Computed values

In experiments on Y3Fe5O12 (Ia-3d), the ordered moment is 3.75 μB (garnet, for Fe, octahedral (a) site, polarized neutron diffraction). At the rev-vdW-DF2 level, Y3Fe5O12 (Ia-3d) shows a Fe spin magnetic moment m_s of 3.49 μB.
As measured, TiRu (Pm-3m) has a = 3.067 Å (B2). At the r²SCANh level, CsCl-type TiRu shows an a-axis length of 3.058 Å.
Measurements on TaCl3 (phase not stated) find a formation enthalpy of -130.5 kcal/mol, or -1.415 eV/atom (298 K). At the rev-vdW-DF2 level, TaCl3 (C2/m) shows a ΔE_f of -1.35 eV atom⁻¹.
In the lab, ThSi (Pnma) shows a volume of 24.08 Å³/atom (diffraction). At the PBEsol level, FeB-type ThSi shows a cell volume per atom of 23.6 A^3/atom.
At the HSEsol level, perovskite KNiF₃ (#221) (remark: in its own antiferromagnetic order) shows a magnetic moment of 0.00 μB per atom.
As measured, Sb2Se3 (Pnma) has a volume of 27.09 Å³/atom (diffraction). According to r2SCAN, antimonselite (Sb₂Se₃) has a cell volume per atom of 29.2 A^3/atom.
According to r²SCAN+rVV10, GdB₆ (#221) has a ΔE_f of -0.50 eV atom⁻¹.
According to RPBE, Mn₂Mo₃O₈ (#186) has a ΔE_f of -1.67 eV atom⁻¹.
According to r²SCANh, Heusler Pd₂HfAl has a ΔE_f of -0.90 eV atom⁻¹.
In the lab, BiB3O6 (C2) shows a bulk modulus of 38 GPa (high-pressure powder XRD). At the B3LYP, Reuss's bound, as under hydrostatic pressure level, alpha-BiB₃O₆ (#5) (remark: it relaxed far from the starting structure) shows a bulk elastic modulus of 33 GPa.
Measurements on BaIn2O4 (P21/c) find a band gap of 2.8 eV (monoclinic, powder, diffuse reflectance). At the DD-RSH-CAM with spin-orbit coupling level, BaIn₂O₄ (#14) (single point on the r2SCAN geometry) shows a theoretical minimum direct band gap of 3.75 eV.
According to r²SCANh, L10 NbIr has a ΔE_f of -0.64 eV atom⁻¹.